Crystal  Symmetry  Case  Functional  Remark  Result  experiment
orthorhombic PdPtGeSi  Pmc21  -  MACE-MPA-0 (machine-learned potential)  -  softest optical mode frequency at q = 0 (negative if unstable) 51.69 cm⁻¹  -
tetragonal TbSBr  P4/nmm  -  WC  -  net magnetic moment μ 2.0 Bohr magnetons per atom  -
Pb5SSe2Te2  R3m  -  hybrid DFT (HSE06)  -  theoretical smallest valence-to-conduction band gap at the same k-point 0.781 eV  -
hexagonal Ti2MoC2Si  P-6m2  -  DFT (r2SCAN)  -  phonon-limited in-plane resistivity ρ_ab at 300 K 52.65 uOhm cm; phonon-limited resistivity along the c axis at 300 K 92.17 uOhm cm; e-ph coupling constant 1.173; average distance an electron travels between collisions at 300 K 3.480 nm  -
tetragonal Cs2MnCl5Br  I4mm  -  MACE-MPA-0 (machine-learned potential)  -  ΔH_f -1.6 eV per atom  -
3R-CuInO2  -  -0.5% uniaxial strain along [0001]  DFT (r2SCAN)  -  atomic volume 14 Å³/atom  unstrained CuInO2 (R-3m): volume 13.60 Å³/atom (diffraction)
trigonal ZrHf2SSe5  P3m1  at 1 GPa  r²SCAN+rVV10  -  atomic volume 24 Å³/atom  -
rhombohedral Ti2Pt2GeSi  R3m  -  PBEsol+DMFT  -  theoretical E_g 0.8 eV  -
monoclinic VMoSiGe3  Cm  -  DFT-PBEsol  -  bulk modulus 172 GPa  -
orthorhombic LiNi2P2  Fmmm  -  DFT-PBEsol  -  cell length a 5.260 Å; cell parameter along the b axis 5.283 Å; unit cell dimension c 9.089 Å; density ρ 4.899 g/cm³; mean nearest-neighbor separation 2.318 Å; mean separation ⟨d⟩ between phosphorus and its 5 closest neighbors 2.202 Å  -
triclinic La2YTl3S3TeSe2  P1  -  DFT (r2SCAN)  -  density ρ 6.104 g/cm³; mean nearest-neighbor separation 2.956 Å; cell length a 7.454 Å; cell parameter along the b axis 7.455 Å; unit cell dimension c 8.090 Å; mean separation ⟨d⟩ between lanthanum and its 6 closest neighbors 2.995 Å  -
trigonal BaLaCu2Zn2  P-3m1  -  DFT (r2SCAN)  -  phonon-limited in-plane resistivity ρ_ab at 300 K 25.52 uOhm cm; phonon-limited resistivity along the c axis at 300 K 69.15 uOhm cm; e-ph coupling constant 0.526; average distance an electron travels between collisions at 300 K 5.029 nm  -
cubic TiIrCu4  F-43m  -  DFT (r2SCAN)  -  electron-phonon resistivity at 300 K 46 uOhm cm  -
orthorhombic Zn2ZrO4  Imma  -  DFT-PBEsol  without LO-TO splitting  ω_max(Γ) 655 cm⁻¹  -
orthorhombic LaNi2SbC  Cmcm  -  DFT-PBEsol  -  bulk modulus 115 GPa  -
wurtzite-stannite Ag2ZnSiS4  -  -  mBEEF  -  ΔH_f -0.6 eV per atom  -
tetragonal Ba2Ca2P2O  I4/mmm  -  DFT-PBEsol  -  bulk modulus 53 GPa  -
tetragonal Nb5Mo  P4/mmm  -  PET-MAD-S 1.6 (machine-learned potential)  -  bulk modulus 120 GPa  -
tetragonal Hg4Cu  I4/mmm  -  DFT (LDA)  -  atomic volume 19 Å³/atom  -
Ba2Cu  Amm2  -  DFT (LDA)  doubtful: it relaxed to a cell whose proportions differ from the given one's by over 8%  polarization-averaged intraband plasma energy 2.892 eV; orientation-averaged ρλ product 20.56 10⁻¹⁶ Ω m²  -
tetragonal HfO2  -  +1.5% uniaxial strain along [001]  DD-RSH-CAM  -  theoretical E_g 7.3 eV  unstrained HfO2 (phase not stated): band gap 5.6 eV
orthorhombic BSe  Fmm2  -  rMS-RPBEl  -  theoretical E_g 2.3 eV  -
Sc2HfN3  P-3m1  -  PET-OMat-S (machine-learned potential)  without LO-TO splitting  ω_max(Γ) 546 cm⁻¹  -
CaPt2Ge2  I4/mmm  -  MACE-MPA-0 (machine-learned potential)  without LO-TO splitting  ω_max(Γ) 201 cm⁻¹  -